U2V2O11 (P21/c): theory against experiment

Volume. Measurements give 15.70 Å³/atom (diffraction). Calculations give 16.94 Å³/atom with DFT-HSE06 and 16.11 Å³/atom with DFT-r2SCAN.